CuCdInS3 (Cm) / PBEsol / lowest Γ-point phonon frequency excluding acoustic modes (imaginary reported as negative) 54.49 cm⁻¹
trigonal BSe (boron monoselenide) (P-3m1) / rev-vdW-DF2 / volume per atom 17 Å^3/atom
tetragonal Mg4Rh4PbSi3 (I4mm) / PBEsol / E_form -0.5 eV per atom
orthorhombic MgPb2SSe2 (Cmc2_1) / BLYP (remark: doubtful: it relaxed to a cell whose proportions differ from the given one's by over 8%) / E_form -0.9 eV per atom
tetragonal HfGeO4 (hafnium germanate) (I-4m2) / SevenNet-0 (machine-learned potential) / volume per atom 13 Å^3/atom; vs observed: HfGeO4 (I41/a): volume = 10.34 Å³/atom (diffraction)
cubic FeTaF6 (Fm-3m), +2% uniaxial strain along [001] / PBEsol / volume per atom 16 Å^3/atom
monoclinic Sr3Al2As3P (C2), +2.4% uniaxial strain along [100] / PET-OMat-S (machine-learned potential) / elastic strain energy 3.221 meV atom⁻¹ / σ (uniaxial, tension positive) 1.567 GPa
monoclinic Hf2TiSe4S2 (C2/m) / optB88-vdW (remark: doubtful: the gap is so narrow that the bands may be crossed or inverted) / calculated band gap E_g 0.1 eV